Calculated properties

GaAl3N3As (space group Pm) / DFT-LDA / density of states within about 0.4 eV of the Fermi level: 0.073 states/eV per atom
ordered TiSi0.25Ge0.75 (space group Cm) / DFT (PBEsol) / density of states within about 0.4 eV of the Fermi level: 0.500 states/eV per atom / shear modulus (Hill average): 80.12 GPa / Young's modulus (Hill average): 202.4 GPa / highest zone-centre vibration of the computed cell: 392.7 cm⁻¹ / energy of mixing from TiSi and TiGe in the Cmcm structure: 7.378 meV/atom / Poisson's ratio (Hill average): 0.263
Mg3Sc6Hf2Ti (space group Cmmm) / BEEF-vdW / density of states within about 0.4 eV of the Fermi level: 1.144 states/eV per atom / highest zone-centre vibration of the computed cell: 240.7 cm⁻¹
PdNi2AgSn2 (space group Cmmm) / AM05 / density of states within about 0.4 eV of the Fermi level: 0.511 states/eV per atom
Sc3RhZn2 (space group P4/mmm) / r2SCAN meta-GGA / density of states within about 0.4 eV of the Fermi level: 0.621 states/eV per atom
WCr2 (space group Fmmm) / rev-vdW-DF2 / density of states within about 0.4 eV of the Fermi level: 0.753 states/eV per atom
Sr5CaMg2Ag4 (space group I4/mmm), on the lattice of BaSr5Mg2Ag4 / LDA+U / density of states within about 0.4 eV of the Fermi level: 0.779 states/eV per atom
Pt5Ge (space group P-1) / r2SCAN meta-GGA / density of states within about 0.4 eV of the Fermi level: 0.790 states/eV per atom
CuAgHgSnSe2Te2 (space group C2) / DFT (PBEsol) / density of states within about 0.4 eV of the Fermi level: 0.181 states/eV per atom / shear modulus (Hill average): 16.00 GPa / Young's modulus (Hill average): 43.56 GPa / highest zone-centre vibration of the computed cell: 201.0 cm⁻¹ / energy of mixing from Ag2HgSnSe2Te2 and Cu2HgSnSe2Te2 in the Fmm2 structure: -2.980 meV/atom / Poisson's ratio (Hill average): 0.361
VW2MoSi8 (space group Cmmm) / DFT (PBEsol) / density of states within about 0.4 eV of the Fermi level: 0.248 states/eV per atom / shear modulus (Hill average): 175.0 GPa / Young's modulus (Hill average): 413.7 GPa / Poisson's ratio (Hill average): 0.182 / longitudinal speed of sound in a polycrystal: 7.601 km/s / transverse speed of sound in a polycrystal: 4.738 km/s
ordered NiAl0.75In1.25 (space group P-43m) / MS1 (remark: doubtful) / density of states within about 0.4 eV of the Fermi level: 0.394 states/eV per atom
ordered W0.8Mo0.2 (space group P-1) / r2SCAN+SOC / density of states within about 0.4 eV of the Fermi level: 0.441 states/eV per atom
Zr4S2Se5Te (space group P3m1), on the lattice of Sn4S2Se5Te / rVV10 / density of states within about 0.4 eV of the Fermi level: 0.296 states/eV per atom
Ag3Tl3Te5Se (space group Cm) / HSE06 hybrid DFT / density of states within about 0.4 eV of the Fermi level: 0.509 states/eV per atom
ordered Ca2N2Se0.5S0.5 (space group C2) / DFT-LDA / density of states within about 0.4 eV of the Fermi level: 0.526 states/eV per atom / highest zone-centre vibration of the computed cell: 1598 cm⁻¹
Co3IrNi (space group Cm) / r2SCAN meta-GGA / density of states within about 0.4 eV of the Fermi level: 0.871 states/eV per atom / spin polarisation near the Fermi level: -59.28 % / highest zone-centre vibration of the computed cell: 255.2 cm⁻¹ / largest spin moment on one atom: 2.026 μB / energy of mixing from Ir4Ni and Co4Ni in the I4/m structure: 4.676 meV/atom
Y2MnRu3Si4 (space group C222) / r2SCAN meta-GGA / density of states within about 0.4 eV of the Fermi level: 0.491 states/eV per atom / spin polarisation near the Fermi level: -9.09 % / highest zone-centre vibration of the computed cell: 407.6 cm⁻¹ / largest spin moment on one atom: 3.079 μB / energy of mixing from YMn2Si2 and YRu2Si2 in the I4/mmm structure: 8.798 meV/atom
ordered Zr0.5Ti2.5Sn (space group I4/mmm) / DFT (PBEsol) / density of states within about 0.4 eV of the Fermi level: 1.369 states/eV per atom / shear modulus (Hill average): 42.01 GPa / Young's modulus (Hill average): 112.8 GPa / highest zone-centre vibration of the computed cell: 268.9 cm⁻¹ / Poisson's ratio (Hill average): 0.342 / longitudinal speed of sound in a polycrystal: 5.175 km/s
Sr2Au2PSb (space group Amm2) / rev-vdW-DF2 / density of states within about 0.4 eV of the Fermi level: 0.201 states/eV per atom
pyrochlore Lu2V2O7 (space group Fd-3m), -2.4% uniaxial strain along [110] / r2SCAN+D3(BJ) / density of states within about 0.4 eV of the Fermi level: 0.207 states/eV per atom / spin polarisation near the Fermi level: 99.95 % / largest spin moment on one atom: 0.879 μB / energy relative to the unstrained cell: 5.225 meV/atom / uniaxial stress, positive in tension: -6.506 GPa; vs observed: unstrained Lu2V2O7 (Fd-3m): ordered moment = 0.95 μB (powder, for V, 5 K, SQUID saturation moment per V)
ZrAl2 (space group P6/mmm) / DFT (PBEsol) / density of states within about 0.4 eV of the Fermi level: 0.466 states/eV per atom / highest zone-centre vibration of the computed cell: 426.4 cm⁻¹
Au3Sn6BiSb2 (space group C2/m) / r2SCAN+SOC / density of states within about 0.4 eV of the Fermi level: 0.433 states/eV per atom
Zr2GaO (space group Cm) / DFT (PBEsol) / density of states within about 0.4 eV of the Fermi level: 0.593 states/eV per atom / highest zone-centre vibration of the computed cell: 459.8 cm⁻¹
YAg2In (space group I4/mmm) / DFT (PBEsol) / density of states within about 0.4 eV of the Fermi level: 0.360 states/eV per atom